crystal & space group & experimental value & method & remark & result \\
\hline
Sc₂Sn₇ & I-4m2 & - & r2SCAN & - & integrated solar absorptance A_sol of an optically flat surface 25 %; −ε_1/ε_2 at 633 nm 0.76; optical reflectivity at a wavelength of 633 nm 73 %; daylight transmittance at a film thickness of 10 nm 19 %; absolute reflectance anisotropy between polarizations at 633 nm 2 points; middle principal plasma frequency normalised by the highest 1 \\
LiSc₄Se₅ & I4/m & - & r²SCAN+rVV10 & - & lowest plasma energy E_p over electric-field directions 3.42 eV; integrated solar absorptance A_sol of an optically flat surface 53 %; −ε_1/ε_2 at 633 nm 0.00; optical reflectivity at a wavelength of 633 nm 17 %; daylight transmittance at a film thickness of 200 nm 16 %; absolute reflectance anisotropy between polarizations at 633 nm 4 points \\
LiAsF₆ & Fm-3m & - & r2SCAN & - & mass per unit volume 3.08 g/cm³; decomposition energy ΔE_d (compound minus competing phases) 16 meV atom⁻¹; cohesive energy 3.79 eV per atom \\
KCu4As2 & R-3m & - & PBEsol & - & lowest intraband plasma frequency over all polarization directions 0.53 eV; max. eigenvalue of the ω_p tensor 4.96 eV; root mean square Fermi velocity 6.08 10⁵ m/s; ρλ figure of merit 20.0 10⁻¹⁶ Ω m²; best-axis ρλ product 13.4 10⁻¹⁶ Ω m²; highest ρλ among the transport axes 769.8 10⁻¹⁶ Ω m² \\
skutterudite CeOs₄P₁₂ & - & - & PBEsol, at 300 K with vibrations & - & PBEsol volume at 300 K including vibrational effects 15.43 Å³/atom \\
β-SnS & Cmcm & SnS (orthorhombic, Pnma): electron mass 0.45 m_e (density-of-states), hole mass 0.95 m_e (density-of-states) & r²SCAN+rVV10 & - & electron density-of-states effective mass 0.36 m_0; lightest principal electron mass 0.09 m_0; heaviest principal electron mass 0.79 m_0; energy separation to the next conduction band at the CBM 3.41 eV; valence-band DOS effective mass 0.28 m_0; m_h* along the lightest direction 0.06 m_0 \\
RaBaPt & R3m & - & linear response in PBEsol & - & electron-phonon interaction constant λ 0.13 \\
Ti₂TcAl & Fm-3m & - & PBEsol, quasi-harmonic to first order & - & α_L (directional mean, 300 K, PBEsol) 8.4 ppm/K; average linear thermal expansion coefficient from 300 to 1000 K calculated with PBEsol 9.1 ppm/K; average Grüneisen parameter at 300 K (PBEsol) 1.68 \\
Na₃Hg₆Sn₄F₂₃ & P1 & - & an independent-particle absorption spectrum (r²SCAN, shifted to HSE06's gap) & - & double refraction for 589 nm light 0.577; optical constant n at 589 nm 1.83; theoretical blueshift of the optical absorption onset from the electronic band gap 0.18 eV \\
SrP2O6 & P21/c & - & r²SCAN+rVV10 & without LO-TO splitting & ω_max(Γ) 1268 1/cm \\
cubic GaP & - & density 4.138 g/cm³ (cubic, 300 K), cohesive energy 3.56 eV per atom (bulk 3D crystal) & r2SCAN & - & mass per unit volume 4.13 g/cm³; decomposition energy ΔE_d (compound minus competing phases) -459 meV atom⁻¹; cohesive energy 3.64 eV per atom \\
KAgI2 & Cmc21 & - & PBEsol & - & V/N 36.8 Å³/atom \\
SiPCl & P-3m1 & - & r²SCAN+rVV10 & - & electron density-of-states effective mass 2.38 m_0; lightest principal electron mass 0.23 m_0; heaviest principal electron mass 5.57 m_0; energy separation to the next conduction band at the CBM 0.16 eV; valence-band DOS effective mass 2.40 m_0; m_h* along the lightest direction 0.66 m_0 \\
KSnSb & R3m & - & r²SCAN+rVV10 & - & mass per unit volume 4.29 g/cm³; decomposition energy ΔE_d (compound minus competing phases) -47 meV atom⁻¹; cohesive energy 2.83 eV per atom \\
TiWC2 & P63/mmc & - & r2SCAN & - & E_form -0.38 eV per atom \\
NaBaAg & P-6m2 & - & r2SCAN & - & width of the photon-energy range with indefinite permittivity 0.00 eV; chroma in the L*a*b* color space 18; color coordinate L* 84; color coordinate a* 2; b* 18; lowest plasma energy E_p over electric-field directions 2.76 eV \\
NiPdH₂ & I4₁/amd & - & r2SCAN & - & maximum zone-center phonon frequency without the nonanalytic correction 794 1/cm; min. optical phonon freq. -338 1/cm \\
BaSn₂P₂ & R-3m & - & r²SCAN+rVV10 & - & V/N 27.4 Å³/atom \\
BiB₃O₆ & R3 & BiB3O6 (C2): volume 11.13 Å³/atom (diffraction) & HSE06 & - & V/N 12.5 Å³/atom \\
CaB2C2 & I4/mcm & - & r2SCAN & without LO-TO splitting & ω_max(Γ) 1296 1/cm \\
MoPo2Te2 & P-6m2 & - & r²SCAN+rVV10 & - & net transport spin polarization along the majority-spin direction 0.0 %; root mean square Fermi velocity 6.34 10⁵ m/s; lowest intraband plasma frequency over all polarization directions 1.47 eV; ρλ figure of merit 20.2 10⁻¹⁶ Ω m²; best-axis ρλ product 15.1 10⁻¹⁶ Ω m²; highest ρλ among the transport axes 61.7 10⁻¹⁶ Ω m² \\
Cs₂NaYH₆ & Fm-3m & - & r²SCAN+rVV10 & - & mass per unit volume 3.31 g/cm³; cohesive energy 2.51 eV per atom \\
Na₂CoS₂ & Ibam & - & r2SCAN & - & magnetization M 0.00 μ_B/atom \\
CdGa₂Te₄ & I-42m & - & r²SCAN+rVV10 & - & lowest Γ-point optical vibrational wavenumber 51 1/cm; highest vibrational frequency 238 1/cm \\